DFT results

LiTlCl4 [C2/m] / r²SCAN+rVV10 / density 4.11 g/cm³ / energy above competing phases 1 meV/atom / cohesive energy 2.87 eV/atom
Na3RhH4 [No. 139], start: r²SCAN / GW (G0W0 from r²SCAN) / theoretical band gap 1.87 eV
Na3Mn2Cl8 [No. 15] / r²SCAN+U (remark: the magnetic order is undecided) / largest atomic moment 4.33 μB / magnetisation 0.34 T / size of the spin polarisation at Fermi level 100 % / lead of parallel spins over the best other order 0.0 meV per magnetic atom
Co2AsO6 [No. 34], element: Li / r²SCAN+U / mean binding energy of Li in the voids 3.98 eV per atom / mean voltage on filling with Li 3.98 V / swelling on filling with Li 6.4 % / Li atoms taken up per formula unit 1 / energy above rivals once filled with Li 102 meV per atom
NaOH·3H2O [Cm] / r2SCAN / volume 8.4 Å³/atom
Mn5O8 [No. 12], double counting: fixed, kelvin: 600 / PBEsol+DMFT at 600 K with a fixed double counting, paramagnetic / paramagnet's largest lasting local moment along one axis by DMFT 4.8 μB / largest instantaneous local moment along one axis by DMFT 4.80 μB
double perovskite NaLa2IrO6 / PBE / volume 13.7 Å³/atom; vs measured: volume 13.35 Å³/atom (diffraction)
ordered AuBr0.5Cl0.5 [No. 35] / r²SCAN+rVV10 / net moment 0.00 μB/atom
InSnCl3 [Pna21] / HSEsol / energy of formation -0.94 eV/atom
KLiS [No. 198] / HSE06 / theoretical band gap 3.75 eV
Os3Sn7 [No. 229] / PBE / energy of formation 0.04 eV/atom
CsCu3S2 [C2/m] / r²SCAN+rVV10 / energy of formation -0.59 eV/atom
LuFe2Ga2 [No. 139] / r2SCAN / energy of formation -0.29 eV/atom
Nowotny–Juza LiZnP / a fit to the RPA's screening (on r²SCAN's bands) / inverse range of the screening 1.25 Å⁻¹
ZnMn2N2 [No. 139] / r2SCAN / largest atomic moment 3.46 μB / magnetisation 0.00 T / size of the spin polarisation at Fermi level 0.0 % / lead of parallel spins over the best other order -70 meV per magnetic atom
orthorhombic CaFeO3 / PBE+U / energy of formation -2.20 eV/atom